DFT results

- monoclinic TiSi₂O₆ [C2], +2% equibiaxial strain in (100): GGA-PBE one-third of the trace of the high-frequency dielectric tensor 2.812, polarization-averaged long-wavelength refractive index 1.677
- tetragonal barium metatitanate, +1.6% equibiaxial strain in (110): LDA+U theoretical direct gap E_g,dir 2.389 eV; vs measured: unstrained BaTiO3 (tetragonal, P4mm): smallest direct gap = 3.05 eV (single crystal, 298 K, from k^2 extrapolation, optical absorption edge)
- trigonal Nb₄CN₃ [P-3m1], -2.4% equibiaxial strain in (11-20): GGA-PBEsol theoretical E_g 0.00 eV
- trigonal TiSiC₂ [P3m1]: GGA-PBEsol (remark: doubtful) m_e* 0.26 m_e
- rhombohedral HfZrMo₄N₆ [R3], -1.6% equibiaxial strain in (0001): GGA-PBE density of states within about 0.4 eV of the Fermi energy 0.390 states/eV per atom, E_strained − E_unstrained 10.85 meV/atom, half-trace of the in-plane stress tensor (compression negative) -10.20 GPa
- tetragonal BaAg₂GeS₄ [I-42m], +3% equibiaxial strain in (001): LAK average volume per atom 25.6 Å^3/atom; vs measured: unstrained BaAg2GeS4 (I-42m): volume = 23.36 Å³/atom (diffraction)
- trigonal HfTe₂ (hafnium(IV) telluride) [P-3m1]: LDA (VWN)+SOC theoretical E_g 0.00 eV
- tetragonal ordered InP₀.₂As₀.₈ [I-4], -1% equibiaxial strain in (001): SevenNet-0 (machine-learned potential) average volume per atom 28.6 Å^3/atom
- rhombohedral AsI₃ (arsenous iodide) [R-3]: rev-vdW-DF2 directionally averaged hole effective mass (harmonic mean) 0.952 m_e
- trigonal SrBi₂O₆ [P-31m], under uniaxial strain of -3% in the [0001] direction: GGA-PBEsol lowest optical phonon frequency at Γ (imaginary shown as negative) 78.93 1/cm, one-third of the trace of the high-frequency dielectric tensor 4.590, polarization-averaged long-wavelength refractive index 2.142
- tetragonal ordered Cd₀.₂Zn₀.₈S [I-4m2], +2% equibiaxial strain in (110): Stillinger-Weber (force field) E_strained − E_unstrained 4.519 meV/atom, half-trace of the in-plane stress tensor (compression negative) 1.735 GPa
- tetragonal ordered Sn₀.₂₅Si₀.₇₅ [P-4m2], +1.5% equibiaxial strain in (001): GGA-PBE lowest optical phonon frequency at Γ (imaginary shown as negative) 99.87 1/cm
- W2TaSi6 [Fmmm]: LAK (remark: doubtful: it includes the strain energy of another functional's geometry) ΔH_f -0.23 eV per atom
- AuCu3-type ScIn₃ [Pm-3m]: DFT-LDA bulk modulus 75 GPa
- rhombohedral Ga₅ScN₆ [R3], with the lattice vectors of Ga₅AlN₆: MACE-MPA-0 (machine-learned potential) (remark: without LO-TO splitting) highest optical phonon frequency at Γ 677 1/cm
- tetragonal Ti₄Cu₅Ni [P4/mmm]: GGA-PBEsol (remark: doubtful) maximum local spin moment 0.505 μB